Computed values

crystal & space group & method & result & experiment \\
\hline
CsHgBr$_{3}$ & No. 152 & hybrid DFT (HSE06) & calculated min. direct gap 2.39 eV; calculated band gap with SOC 2.05 eV; calculated smallest same-k valence-to-conduction gap with SOC 2.31 eV & CsHgBr3 (trigonal noncentrosymmetric, P32): band gap = 3.0 eV (powder, UV-vis diffuse reflectance) \\
Ac$_{2}$AuP$_{2}$O & No. 12 & hybrid DFT (HSE06) & calculated min. direct gap 0.51 eV; calculated band gap with SOC 0.40 eV; calculated smallest same-k valence-to-conduction gap with SOC 0.54 eV & - \\
Rb$_{2}$UPu$_{2}$Se$_{6}$ & No. 12 & hybrid DFT (HSE06) & calculated min. direct gap 1.85 eV & - \\
Yb$_{2}$Sn$_{2}$O$_{7}$ (ytterbium stannate) & No. 227 & hybrid DFT (HSE06) & calculated min. direct gap 4.08 eV & - \\